Task: estimate the MACE-MPA-0 (machine-learned potential) result for orthorhombic Pb2TiSnO6 (No. 25).
Answer: mean atomic volume 14 A^3/atom

Q: What does PET-OMat-S (machine-learned potential) give for orthorhombic InGaTe2 (No. 23)?
A: The mean atomic volume is 31 A^3/atom.

Q: What does DFT (PBEsol) give for defect chalcopyrite cadmium gallium telluride (No. 82) (+1.5% strain applied along the [001] axis)?
A: The mean atomic volume is 31 A^3/atom.
In experiments on unstrained CdGa2Te4 (I-4), the volume is 31.32 Å³/atom (diffraction).

Task: estimate the DFT (PBEsol) result for tetragonal ScNbSi4 (No. 139).
Answer: mean atomic volume 17 A^3/atom

Task: estimate the DFT (r2SCAN) result for rhombohedral VNbSiN (No. 160) (under 6 GPa).
Answer: mean atomic volume 12 A^3/atom

Task: estimate the MACE-MPA-0 (machine-learned potential) result for SrCaO2 (R-3m).
Answer: mean atomic volume 16 A^3/atom

Q: What does SevenNet-0+D3(BJ) (machine-learned potential) give for trigonal GaAl2As3 (No. 156)?
A: The mean atomic volume is 23 A^3/atom.

Q: What does PBE+U give for orthorhombic LiFeSiO4 (No. 62)?
A: The mean atomic volume is 10 A^3/atom.

Q: What does MACE-MPA-0+D3(BJ) (machine-learned potential) give for monoclinic AuInI4 (No. 12)?
A: The mean atomic volume is 34 A^3/atom.

Task: estimate the MACE-MPA-0 (machine-learned potential) result for rhombohedral CoNiSi4 (No. 166) (+1.5% strain applied along the [11-20] axis).
Answer: mean atomic volume 13 A^3/atom

Task: estimate the DFT (PBEsol) result for Cd3ZnSe4 (Pm).
Answer: mean atomic volume 27 A^3/atom

Q: What does DFT (PBE) give for hexagonal titanium dioxide (TiO2) (No. 180)?
A: The mean atomic volume is 20 A^3/atom.
As measured, TiO2 (P42/mnm) has a volume of 10.41 Å³/atom (diffraction).

Q: What does DFT (PBE) give for TiAl3-type TaGa3?
A: The mean atomic volume is 16 A^3/atom.
Experiment gives TaGa3 (I4/mmm) a volume of 16.05 Å³/atom (diffraction).

Task: estimate the DFT (PBE) result for Cd2SSe (P3m1).
Answer: mean atomic volume 28 A^3/atom

Q: What does rev-vdW-DF2 give for monoclinic ZnSn2GeO4 (No. 8)?
A: The mean atomic volume is 15 A^3/atom.

Q: What does DFT (LDA) give for PdCu2Sn (P-6m2)?
A: The mean atomic volume is 16 A^3/atom.

Task: estimate the PET-OMat-S (machine-learned potential) result for SnGeN2 (R-3m).
Answer: mean atomic volume 13 A^3/atom

Q: What does DFT (PBE) give for LaBiGa2O6 (P4/mmm) (at 6 GPa)?
A: The mean atomic volume is 12 A^3/atom.

Q: What does DFT (PBEsol) give for monoclinic CdHgS2 (No. 8) (+0.5% strain applied along the [100] axis)?
A: The mean atomic volume is 25 A^3/atom.

Q: What does DFT (PBEsol) give for ruthenium (Ru) ((10-10) in-plane biaxial strain of +0.75%)?
A: The mean atomic volume is 13 A^3/atom.
In the lab, unstrained Ru (P63/mmc) shows a volume of 13.57 Å³/atom (diffraction).

Task: estimate the PET-OMat-S (machine-learned potential) result for Na3SbO4 (P-43n) (+2% biaxial strain in the (111) plane).
Answer: mean atomic volume 16 A^3/atom
When unstrained Na3SbO4 (P2/c) is measured, the volume is 12.21 Å³/atom (diffraction).

Task: estimate the DFT (PBE) result for rhombohedral InGaAl2O6 (No. 146) ((0001) in-plane biaxial strain of -1%).
Answer: mean atomic volume 10 A^3/atom

Q: What does DFT (PBE) give for tetragonal BaNi2AsSb (No. 107) (+3% strain applied along the [001] axis)?
A: The mean atomic volume is 22 A^3/atom.

Q: What does MACE-MPA-0 (machine-learned potential) give for CSnO4 (R-3m) (at 8 GPa)?
A: The mean atomic volume is 15 A^3/atom.

Task: estimate the DFT (LDA) result for PbGeBiAs (R3m) (+0.75% biaxial strain in the (10-10) plane).
Answer: mean atomic volume 27 A^3/atom

Q: What does DFT (r2SCAN) give for monoclinic TaNb3Si3Ge (No. 6) (-1.2% strain applied along the [001] axis)?
A: The mean atomic volume is 16 A^3/atom.

Task: estimate the DFT (r2SCAN) result for TaN (P63mc).
Answer: mean atomic volume 13 A^3/atom
As measured, TaN (P6/mmm) has a volume of 11.31 Å³/atom (diffraction).

Task: estimate the DFT (r2SCAN) result for elpasolite Rb2KInF6.
Answer: mean atomic volume 19 A^3/atom
Experiment gives it a volume of 18.78 Å³/atom (298 K, diffraction).

Q: What does GFN1-xTB (tight binding) give for CaF2-type nickel disilicide ((001) in-plane biaxial strain of -0.75%)?
A: The mean atomic volume is 15 A^3/atom.
In experiments on unstrained NiSi2 (Fm-3m), the volume is 13.17 Å³/atom (diffraction).

Q: What does CHGNet 0.3.0 (machine-learned potential) give for cubic cobalt (Co) (No. 225)?
A: The mean atomic volume is 11 A^3/atom.
As measured, it has a volume of 11.13 Å³/atom (diffraction).

Task: estimate the EAM (force field) result for V (Im-3m) (+1% biaxial strain in the (110) plane).
Answer: mean atomic volume 14 A^3/atom
In the lab, unstrained V (Im-3m) shows a volume of 13.88 Å³/atom (diffraction).

Q: What does DFT (PBEsol) give for HfSn3O6 (P4/mmm)?
A: The mean atomic volume is 14 A^3/atom.